Simulation summary

Formula  Space group  Case  Functional  Cell volume per atom [Å³ per atom]  observed
LaLi2  P6/mmm, no. 191  -  PET-MAD-S 1.6 (machine-learned potential)  27  -
diniobium carbide  P-3m1, no. 164  +0.75% [11-20] uniaxial strain  GGA-PBE  14  -
Ba2FeB2O6  P21/c  -  PBE+U  15  -
WTaS3Se  Pm  -  PBE+D3(BJ)  19  -
AuZn2  Fm-3m, no. 225  -  GGA-PBEsol  18  -
T′-praseodymium cuprate  -  (001) in-plane biaxial strain of +0.5%  GGA-PBE  14  unstrained Pr2CuO4 (I4/mmm): volume = 13.69 Å³/atom (diffraction)
Pb3Si  R3m, no. 160  -  MACE-MPA-0 (machine-learned potential)  36  -
CoNiSi4  P4/mmm  -1.5% uniaxial strain along [100]  GFN1-xTB (tight binding)  14  -